Computed values

Bi3S3Se2 [I4/mmm]
functional: DFT-LDA
remark: doubtful: it relaxed to a cell whose proportions differ from the given one's by over 8%
average volume per atom: 23.9 Å³/atom

HfGa2Al [I4/mmm], on the lattice of TaGa2Al
functional: DFT (PBEsol)
bulk resistivity at room temperature: 9.6 μΩ cm

Ta4WMoPt2 [Amm2]
functional: AM05
DOS near EF (about ±0.2 eV): 0.749 states/eV per atom

In5P3AsSb [Cm], (001)-plane biaxial strain: +1.5%
functional: PET-MAD-S 1.6 (machine-learned potential)
average volume per atom: 28.4 Å³/atom

Y2ScPt6Pd3 [C2/m]
functional: hybrid DFT (HSE06)
average volume per atom: 16.7 Å³/atom

Zn3CdTe4 [Amm2]
functional: SevenNet-l3i5 (machine-learned potential)
average volume per atom: 32.9 Å³/atom

Fr2CsAuF6 [Fm-3m]
functional: hybrid DFT (HSE06)
remark: without LO-TO splitting
maximum zone-center phonon frequency (no LO-TO splitting): 462 cm^-1

BaWAs3 [C2/m]
functional: hybrid DFT (HSE06)
calculated Eg: 0.00 eV

ZrTiCu [P4/nmm]
functional: MACE-MPA-0 (machine-learned potential)
average volume per atom: 17.5 Å³/atom

MgSnO3 [P21/m]
functional: PBEsol+D3
calculated minimum direct energy gap: 1.656 eV

Tl2Li3I5 [C2/m]
functional: DFT-LDA
remark: doubtful: this method may have relaxed the cell to another structure than the given one
average volume per atom: 30.4 Å³/atom

ZnZrTa [Cmme], in the unit cell of MgZrTa
functional: DFT (PBEsol)
DOS near EF (about ±0.2 eV): 1.091 states/eV per atom
orientationally averaged unscreened plasma frequency: 4.554 eV
product of resistivity and electron mean free path, averaged over directions: 10.51 10⁻¹⁶ Ω m²

La6AsP3Se2 [C2], (100)-plane biaxial strain: +2.4%
functional: DFT (PBEsol)
DOS near EF (about ±0.4 eV): 0.351 states/eV per atom
energy difference ΔE with respect to the unstrained lattice: 11.05 meV/atom
average in-plane normal stress (+ tensile, − compressive): 2.659 GPa

CdHg4Se3Te2 [Imm2], (001)-plane biaxial strain: +0.8%
functional: DFT (PBEsol)
energy difference ΔE with respect to the unstrained lattice: 0.453 meV/atom
average in-plane normal stress (+ tensile, − compressive): 0.289 GPa

B20 AuBe
functional: DFT (r2SCAN)
λ: 0.716
electron MFP at room temperature: 6.964 nm
lab value: electron–phonon coupling constant 0.54 (cubic FeSi-type B20, by McMillan's formula, specific heat and McMillan inversion)

Ta2W5 [R-3m]
functional: DFT (PBEsol)
remark: without LO-TO splitting
maximum zone-center phonon frequency (no LO-TO splitting): 204 cm^-1